First-principles data

formula	space group	measured	functional	remark	result
fcc Ag	-	C44 46.1 GPa (fcc, 298 K), Poisson's ratio 0.37 (fcc), longitudinal speed of sound 3600 m/s (typical value), transverse speed of sound 1.59 km/s (293 K, isotropic solid), Debye temperature 225 K (bulk)	DFT-PBE	-	elastic tensor component C44 46.14 GPa; νH 0.365; polycrystalline longitudinal elastic wave velocity vl 3.496 km/s; polycrystalline transverse sound velocity 1.612 km/s; Debye temperature derived from elastic moduli 206.5 K
Cd2STe	R3m, #160	-	DFT-PBEsol	doubtful	elastic tensor component C44 12.43 GPa; νH 0.366; polycrystalline longitudinal elastic wave velocity vl 3.525 km/s; polycrystalline transverse sound velocity 1.619 km/s; Debye temperature derived from elastic moduli 176.2 K
In2MnF4	I4/mmm	-	CHGNet 0.3.0 (machine-learned potential)	-	elastic tensor component C44 3.83 GPa; νH 0.385; polycrystalline longitudinal elastic wave velocity vl 3.160 km/s; polycrystalline transverse sound velocity 1.366 km/s; Debye temperature derived from elastic moduli 176.4 K
lonsdaleite Ge	-	Ge (Fd-3m): Poisson's ratio 0.207 (isotropic average of measured elastic constants), Knoop hardness 750 kgf/mm², or 7.35 GPa (25 g load, orientation-dependent), longitudinal speed of sound 5400 m/s, transverse speed of sound 3.26 km/s; Ge (phase not stated): Debye temperature 374 K (low-temperature value)	Tersoff (force field)	-	elastic tensor component C44 53.63 GPa; νH 0.195; empirical-model Hv 8.770 GPa; polycrystalline longitudinal elastic wave velocity vl 5.362 km/s; polycrystalline transverse sound velocity 3.301 km/s; Debye temperature derived from elastic moduli 383.4 K